{"formula": "MgLaYO4", "sg": "Aem2, no. 39", "xc": "SCAN", "remark": "doubtful: it includes the strain energy of another functional's geometry", "formation energy per atom [eV/atom]": -3.56}
{"formula": "MoP (molybdenum phosphide)", "sg": "P63/mmc, no. 194", "case": "+2% (0001) biaxial strain, out-of-plane dimension fixed", "xc": "DFT-LDA", "lowest optical-branch frequency at the BZ center (negative for an imaginary mode) [cm⁻¹]": 171.4}
{"formula": "Ni2AuAgSn4", "sg": "P2/m, no. 10", "xc": "HSE", "electronic DOS in a window of about ±0.2 eV centered on the Fermi energy [states/eV per atom]": 0.303}
{"formula": "beta-HgS", "sg": "F-43m", "xc": "r²SCAN", "formation energy per atom [eV/atom]": -0.19, "observed": "formation enthalpy -53.6 kJ/mol (black, cubic)"}
{"formula": "C8H4N2S2", "sg": "P21/c, no. 14", "case": "under an applied pressure of 2 GPa", "xc": "r²SCAN+rVV10", "calculated bandgap energy [eV]": 2.84}
{"formula": "Pb2BiTaO6", "sg": "P4/mmm, no. 123", "case": "under an applied pressure of 8 GPa", "xc": "r²SCAN", "atomic volume [Å³ per atom]": 14.4}
{"formula": "GaAl4P5", "sg": "I-4m2", "case": "on the lattice of GaAl4As5", "xc": "GGA-PBEsol", "mh* (harmonic average over directions) [m_e]": 0.275, "Voigt–Reuss–Hill shear modulus [GPa]": 43.88, "VRH-averaged elastic modulus E [GPa]": 102.2, "elastic constant C11 [GPa]": 115.3, "elastic constant C12 [GPa]": 8.49}
{"formula": "Ca2Ag8BiSb", "sg": "P-4m2, no. 115", "xc": "r²SCAN", "atomic volume [Å³ per atom]": 21.2}
{"formula": "Sc2FeVO6", "sg": "R3", "case": "-2.4% biaxial strain in the (0001) plane, other dimensions held", "xc": "r²SCAN", "calculated bandgap energy [eV]": 0.00}
{"formula": "tetragonal strontium stannate", "xc": "DFT-LDA", "atomic volume [Å³ per atom]": 13.0, "observed": "SrSnO3 (Pnma): volume 13.13 Å³/atom (diffraction)"}
{"formula": "BSe (boron monoselenide)", "sg": "R-3m, no. 166", "case": "under an applied pressure of 4 GPa", "xc": "rev-vdW-DF2", "average electron effective mass [m_e]": 0.31}
{"formula": "ZrNi2Ge", "sg": "P63/mmc", "case": "+1.6% biaxial strain in the (0001) plane", "xc": "MS-PBEl", "electronic DOS in a window of about ±0.2 eV centered on the Fermi energy [states/eV per atom]": 0.651}
{"formula": "calcite-type indium orthoborate", "case": "uniaxial strain ε = -2% along [1-100]", "xc": "HSE06@PBE", "calculated bandgap energy [eV]": 4.61, "observed": "unstrained InBO3 (R-3c): band gap 5.4 eV (powder)"}
{"formula": "rock-salt ZnS", "sg": "Fm-3m", "xc": "PET-OMAD-S (machine-learned potential)", "atomic volume [Å³ per atom]": 15.8, "observed": "ZnS (8-layer polytype, P63mc): volume 19.71 Å³/atom (diffraction)"}
{"formula": "ZrTi4Se10", "sg": "P-3m1", "case": "on the lattice of ZrTi4S10", "xc": "r²SCAN+D3(BJ)", "elastic constant C33 [GPa]": 118.2, "elastic constant C44 [GPa]": 35.41, "Voigt-Reuss-Hill Poisson ratio ν_VRH": 0.256}
{"formula": "Cu2Al3", "sg": "I4/mmm, no. 139", "xc": "rMS-RPBEl", "atomic volume [Å³ per atom]": 14.1}
{"formula": "InFeRh4Al2", "sg": "P4/mmm, no. 123", "xc": "N12", "remark": "not the ground state", "magnetic moment per atom [Bohr magnetons per atom]": 0.49}
{"formula": "Mn5Co6Si", "sg": "Immm", "case": "+4.5% biaxial strain in the (001) plane, other dimensions held", "xc": "r²SCAN", "calculated bandgap energy [eV]": 0.00}
{"formula": "BaCu2P2", "sg": "I4/mmm", "case": "+1.2% biaxial strain in the (100) plane", "xc": "GGA-PBEsol", "atomic volume [Å³ per atom]": 19.0}
{"formula": "In4SiS3", "sg": "Fmmm, no. 69", "xc": "HSE", "calculated bandgap energy [eV]": 0.00}
{"formula": "ferberite (FeWO4)", "sg": "P2/c", "case": "+2.25% biaxial strain in the (001) plane, other dimensions held", "xc": "optB88-vdW", "magnetic moment per atom [Bohr magnetons per atom]": 0.67}
{"formula": "MnGa2", "sg": "P4/mmm, no. 123", "xc": "SCAN", "remark": "doubtful: it includes the strain energy of another functional's geometry", "formation energy per atom [eV/atom]": -0.18}
{"formula": "HfSnPt2Se8", "sg": "P2/m, no. 10", "xc": "rSCAN", "remark": "doubtful: it includes the strain energy of another functional's geometry", "formation energy per atom [eV/atom]": -0.68}
{"formula": "Sr2CoOsO6", "sg": "I4/m, no. 87", "xc": "PBEsol+SOC", "magnetic moment per atom [Bohr magnetons per atom]": 0.38}